Calculated properties

CAM-B3LYP run on FrRb2Ag3Sb2 (space group R-3m), neutral Sb-on-Ag antisite, 32-atom cell (remark: doubtful: the cell, or its vacuum, may be too small for this result) finished: theoretical widest band gap in the vicinity of the Fermi level = 2.416 eV, theoretical electronic gap between occupied and empty levels = 2.416 eV
PBEsol run on 3R beta-CCuNS, boron replacing carbon (B(C)), substituted fraction x = 1/13 finished: theoretical widest band gap in the vicinity of the Fermi level = 2.036 eV, theoretical electronic gap between occupied and empty levels = 0.000 eV [experimental value: undoped CCuNS (beta, hexagonal (rhombohedral), R3m): band gap = 3.6 eV (powder, UV-visible absorption)]
DD-RSH-CAM run on germanium(IV) selenide (GeSe₂) (space group #43) finished: theoretical widest band gap in the vicinity of the Fermi level = 2.997 eV, theoretical electronic gap between occupied and empty levels = 2.997 eV [experimental value: GeSe2 (amorphous): optical gap = 2.2 eV (optical absorption)]
r²SCAN+D3(BJ) run on ScInGaN3 (space group P3m1), neutral Sc vacancy (site 1 of 2), 36-atom cell (remark: doubtful: the moment doesn't fit the electron count, so bands are partly filled on this k-mesh) finished: theoretical widest band gap in the vicinity of the Fermi level = 0.353 eV, theoretical electronic gap between occupied and empty levels = 0.000 eV
HSE06 run on Sc2InGaN4 (space group Pmmm) finished: theoretical widest band gap in the vicinity of the Fermi level = 1.409 eV, theoretical electronic gap between occupied and empty levels = 1.409 eV
HSEsol run on CClLa₂N₃ (space group #65) finished: theoretical widest band gap in the vicinity of the Fermi level = 2.676 eV, theoretical electronic gap between occupied and empty levels = 2.676 eV
HSE06 run on Cl₃HMn (space group #2), neutral vacancy on the chlorine sublattice (V(Cl)) (site 2 of 3), 30-atom supercell (remark: not the ground state; doubtful) finished: theoretical widest band gap in the vicinity of the Fermi level = 2.060 eV
HSE06 run on plattnerite (plumbic oxide) finished: theoretical widest band gap in the vicinity of the Fermi level = 0.393 eV, theoretical electronic gap between occupied and empty levels = 0.393 eV [experimental value: optical gap = 1.7 eV (β)]
HSE06 run on Cs₃HO₈Se₂ (space group #12), potassium replacing cesium (K(Cs)) (9-fold site), substituted fraction x = 1/6 (remark: doubtful: the cells may differ in a second way, such as a distortion that only some of them made, so their differences needn't come from the stated change) finished: theoretical widest band gap in the vicinity of the Fermi level = 5.760 eV, theoretical electronic gap between occupied and empty levels = 5.760 eV
HISS run on Ga₆In₂SSe₇ (space group #156), neutral vacancy on the selenium sublattice (V(Se)) (site 6 of 7), 48-atom supercell finished: theoretical widest band gap in the vicinity of the Fermi level = 1.044 eV, theoretical electronic gap between occupied and empty levels = 1.044 eV
HSE06 run on palmierite-type Ba3Nb2O8 (space group R-3m) finished: theoretical widest band gap in the vicinity of the Fermi level = 6.150 eV, theoretical electronic gap between occupied and empty levels = 6.150 eV
HSE06 run on AlAs₂Ga₃P₂ (space group #6), silicon replacing gallium (Si(Ga)) (site 3 of 3), 16.7% Si doping finished: theoretical widest band gap in the vicinity of the Fermi level = 1.614 eV, theoretical electronic gap between occupied and empty levels = 0.000 eV
r²SCAN+D3(BJ)-ATM run on dicalcium nitride hydride (Ca₂NH) (space group #166) finished: theoretical widest band gap in the vicinity of the Fermi level = 2.332 eV, theoretical electronic gap between occupied and empty levels = 2.332 eV
vdW-DF-cx run on Ba₂LaO₆Ta (space group #148), lutetium replacing barium (Lu(Ba)), substituted fraction x = 1/8 finished: theoretical widest band gap in the vicinity of the Fermi level = 3.668 eV, theoretical electronic gap between occupied and empty levels = 0.000 eV
GFN1-xTB (tight binding) run on Ge₃Si₅ (space group #121) finished: theoretical widest band gap in the vicinity of the Fermi level = 0.229 eV, theoretical electronic gap between occupied and empty levels = 0.229 eV
optB88-vdW run on Pb₄S₂SeTe (space group #6), neutral sulfur-on-selenium antisite defect (S(Se)), 32-atom supercell finished: theoretical widest band gap in the vicinity of the Fermi level = 0.491 eV, theoretical electronic gap between occupied and empty levels = 0.491 eV